First-principles data

In3AlP2Sb2 (P3m1) by PET-OMAD-S (machine-learned potential) => bulk elastic modulus 53 GPa
BiYbO4 (I4_1/amd, no. 141), at the lattice parameters of YbVO4 by HLE17 => CBM effective mass 0.27 m_0
CFN (I4mm, no. 107) by rVV10 (remark: doubtful: two programs disagree under rVV10) => volume 16 Å^3/atom
SnCdLi2 (Fm-3m, no. 225) by DFT-PBEsol => bulk elastic modulus 41 GPa
SnHgCu2S2Se2 (C2, no. 5) by DFT-HSE06 => calculated E_gap 0.5 eV
AuSrS2 (C2/m, no. 12) by MACE-MPA-0 (machine-learned potential) => E_f -1.1 eV per atom
AuPt5 (P-62m, no. 189) by DFT-PBEsol => volume 15 Å^3/atom
IrS2 (P42/mnm) by TM => calculated E_gap 0.0 eV; vs measured: IrS2 (Pnma): optical gap = 0.9 eV (300 K, direct)
Pt4Pd (C2/m, no. 12) by SevenNet-l3i5 (machine-learned potential) => lowest zone-center optical phonon frequency (negative if imaginary) 82.75 cm⁻¹
Zn5NiTi2 (I4/mmm, no. 139), (110)-plane biaxial strain: +1%, cell clamped out of plane by r2SCAN+rVV10 => DOS within ~0.2 eV of E_F 0.658 states/eV per atom, E_strain 2.285 meV/atom, ⟨σ_∥⟩ (tension positive) 2.619 GPa
Co9WVTi (R3m, no. 160) by PET-OMat-S (machine-learned potential) => Hill shear modulus 120.5 GPa, Young's modulus (Voigt–Reuss–Hill average) 303.7 GPa, elastic constant C11 388.4 GPa, elastic constant C12 139.6 GPa, elastic constant C13 107.3 GPa, elastic constant C33 418.1 GPa
BiInAu2 (P4/mmm, no. 123) by PET-MAD-S 1.6 (machine-learned potential) => elastic constant C44 2.22 GPa, polycrystalline Poisson's ratio ν (Hill average) 0.427
RhBaO6Br (P312, no. 149), at the lattice parameters of BaRhO6I by DFT-PBEsol => elastic constant C44 31.17 GPa, polycrystalline Poisson's ratio ν (Hill average) 0.272, longitudinal sound velocity v_l (polycrystalline) 4.927 km s⁻¹, polycrystalline transverse sound velocity 2.757 km s⁻¹, Debye temperature Θ_D from the average sound velocity 366.1 K
WCl3 (tungsten(III) chloride) (Pm-3m, no. 221) by LAK (remark: doubtful: a missing or small moment may come from starting with too little spin, or none) => calculated E_gap 0.0 eV
AgCuCo4Ti2 (P4/mmm, no. 123), 10 GPa by DFT-r2SCAN (remark: doubtful) => volume 12 Å^3/atom
GeMg4O5 (I4/mmm, no. 139) by RPA@r2SCAN => E_f -2.4 eV per atom
Al2GaB5N8 (P3m1, no. 156) by LDA (VWN) => DOS within ~0.4 eV of E_F 0.081 states/eV per atom
MnCu2Ba2O2Se2 (I4/mmm, no. 139) by DFT-PBEsol => volume 18 Å^3/atom
CuAgC4N6 (Amm2) by DFT-PBEsol (remark: doubtful) => harmonic mean of the directional hole effective masses 3.220 m_0
FeSi-type ruthenium monosilicide (P2_13, no. 198), (111) biaxial strain, ε = +0.75% by DFT-r2SCAN => calculated E_gap 0.3 eV; vs measured: unstrained RuSi (P213): band gap = 0.31 eV (activated resistivity)
LaSH (P-6m2), at 9 GPa by WC => harmonic mean of the directional hole effective masses 0.398 m_0
CuPd2La2 (C2/m, no. 12) by PET-MAD-S 1.6 (machine-learned potential) => lowest zone-center optical phonon frequency (negative if imaginary) 26.30 cm⁻¹
NbTaLa2O8 (C2, no. 5), (100) biaxial strain, ε = -0.8% by TASK (remark: doubtful) => harmonic mean of the directional hole effective masses 2.040 m_0
B1 aluminum nitride, uniaxially strained by -3% along [110], zero transverse strain by SCAN+rVV10 => CBM effective mass 0.36 m_0
GaCu2Sc2 (P4/mbm, no. 127), uniaxial [110] strain of +2.4% by AM05 (remark: doubtful) => DOS within ~0.2 eV of E_F 0.734 states/eV per atom
Cu2LaAsP (Fmm2, no. 42) by PET-OMat-S (machine-learned potential) => volume 18 Å^3/atom
B-tantalum pentoxide by DFT-HSE06 (remark: doubtful) => CBM effective mass 1.93 m_0
CaKClBr2 (Cmcm, no. 63) by DFT-PBEsol => unit-cell edge length a 4.209 angstrom, unit cell dimension b 13.92 angstrom, lattice parameter c 10.12 angstrom, theoretical density 3.073 g cm⁻³, average nearest-neighbor distance 2.860 angstrom
Ni3Ta (Pmmn, no. 59), uniaxial [100] strain of -2% by DFT-r2SCAN => distance from Ni to its farthest first-shell neighbor 2.713 angstrom, mean transverse strain ε_trans 0.593 %
AlBiO3 (C2/m), -1% biaxial strain in the (001) plane by r2SCAN+D3(BJ) => calculated minimum direct band gap 3.201 eV
Ir3UB2 (P6/mmm, no. 191), uniaxially strained by +1.5% along [0001], zero transverse strain by OFR2 => DOS within ~0.2 eV of E_F 0.710 states/eV per atom, spin polarisation in the vicinity of the Fermi level 64.25 %, largest single-site spin moment (m_max) 2.012 μ_B
AlHf2 (I4/mmm, no. 139) by PET-OMat-S (machine-learned potential) (remark: without LO-TO splitting) => highest phonon wavenumber at q = 0 (without LO–TO splitting) 259 cm⁻¹